| compound | space group | system | method | remark | theoretical bandgap [eV] | expt. |
|---|---|---|---|---|---|---|
| SnBiSe3 | R-3, no. 148 | +1.6% biaxial strain parallel to (0001) | HSE06+D3 | - | 0.52 | - |
| delafossite ScCuO2 | R-3m, no. 166 | - | GLLB-SC | - | 4.37 | optical gap 3.88 eV (3-layer polytype, powder, UV-vis absorption spectra) |
| BaSiO3 | P2_12_12_1, no. 19 | -1.2% biaxial strain parallel to (001) | HSE06 hybrid DFT | - | 6.45 | - |
| Zn2Ni12CuAg | Cmmm | -0.75% biaxial strain in the (001) plane | PBEsol+DMFT | - | 0.00 | - |
| CsKZn2Bi2 | P-3m1, no. 164 | - | r2SCAN meta-GGA | - | 0.00 | - |
| Sr4N2FI | R-3m, no. 166 | - | HSE06 hybrid DFT | - | 2.58 | - |
| BaTiP2 | R-3m, no. 166 | same cell size and shape as BaHfP2 | WC | - | 0.00 | - |
| Co2IrNi3Ga2 | P-4m2, no. 115 | +1.5% biaxial strain parallel to (001) | PBEsol+SOC | - | 0.00 | - |
| Ga4GeSb2Te | Fmm2, no. 42 | I-42m ordering | WC | doubtful: the gap is so narrow that the bands may be crossed or inverted | 0.02 | - |
| C5H5BO4 | P2_1/c, no. 14 | +1.2% biaxial strain parallel to (001) | HSE06+D3(BJ) | - | 3.73 | - |
| Rb2Zn2PAs | P3m1, no. 156 | - | HSE06 hybrid DFT | - | 0.61 | - |
| Sn3Si2 | R-3m, no. 166 | +2% biaxial strain parallel to (0001) | r2SCAN meta-GGA | - | 0.00 | - |
| Sr3C | Cmme, no. 67 | at a pressure of 1 GPa | optB88-vdW | - | 0.00 | - |
| C12H4N2S2 | P-1 | - | HSE06+D3 | - | 1.32 | - |
| PtNi8 | I4/mmm | - | HSE06 hybrid DFT | - | 0.00 | - |
| Cu2GeSe3 | Cmc21 | -1.5% biaxial strain in the (010) plane, other dimensions held | r2SCAN meta-GGA | - | 0.23 | unstrained Cu2GeSe3 (Imm2): band gap 0.78 eV (direct) |
| CdZn5Se4Te2 | P31m, no. 157 | - | WC | - | 0.75 | - |
| Hf4Ta4TeSe3 | I4mm | - | HSEsol | - | 0.00 | - |
| C4H8N3O4As | P1, no. 1 | at a pressure of 0.5 GPa | DSH | - | 6.41 | - |
| Sn2Pb3Se2Te3 | Imm2, no. 44 | - | HSEsol | - | 0.24 | - |
| AlWTiHf2N5 | Imm2, no. 44 | - | revTPSS | - | 0.00 | - |
| C10H10FeN4O10 | P-1, no. 2 | at a pressure of 4.5 GPa | PBEsol+DMFT | - | 1.15 | - |
| In4GaAs5 | I-4 | on the lattice of In4GaP5 | HSE06 hybrid DFT | - | 1.21 | In0.8Ga0.2As (alloy, zinc blende, F-43m): band gap 0.56 eV (film, 77 K, photoluminescence) |
| As2TeSeBr2 | Pm, no. 6 | - | DFT-LDA | - | 0.82 | - |
| K2PdSe2 | Cmc2_1, no. 36 | - | HSE06 hybrid DFT | - | 2.01 | - |
| Sr2VPtO6 | Fm-3m, no. 225 | - | WC | - | 0.00 | - |
| Pd10SeS7 | P1, no. 1 | +2% strain along the [010] axis, no transverse cell relaxation | HSE06 hybrid DFT | - | 0.00 | - |
| B6P5As | Cm | +3.38% shear strain between [001] and [010] | evGW@r²SCAN | - | 1.68 | - |
| Pb6CdS7 | I4/mmm | +0.5% biaxial strain in the (001) plane | r2SCAN meta-GGA | - | 1.03 | - |
| AlIn3Br12 | C2, no. 5 | - | sX-LDA | - | 3.51 | - |
| Ge5STe4 | Imm2, no. 44 | - | r²SCAN+rVV10 | - | 0.41 | - |
| Zr2TiSn2Se10 | P3m1, no. 156 | - | r²SCAN+rVV10 | - | 0.36 | - |